We ran PBEsol on Sc2O3 (scandium sesquioxide) in R-3c and found that its V/N is 11.6 Å³/atom. Experiment gives Sc2O3 (Ia-3) a volume of 11.96 Å³/atom (diffraction).
When CSiTaV in R3m is calculated with PBE, the a-axis length is 3.037 Å, the unit-cell parameter c is 19.49 Å, the density ρ is 8.704 g/cm3, the mean distance to the closest neighbouring atom is 2.227 Å, the distance from silicon to the closest atom in its first coordination shell is 2.680 Å and the distance from Si to its farthest first-shell neighbor is 3.037 Å.
When BiSb in R3m (+4.5% uniaxial strain along [0001], other dimensions held) is calculated with MACE-MPA-0 (machine-learned potential) (remark: doubtful: it relaxed to a cell whose proportions differ from the given one's by over 8%; without LO-TO splitting), the ω_max(Γ) is 139 1/cm.
When AgBiIn in Imm2 (+2% uniaxial strain along [010], other dimensions held) is calculated with PBE, the DOS within ~0.2 eV of E_F is 0.432 states/eV per atom and the avg. Fermi velocity v_F is 9.366 10⁵ m/s.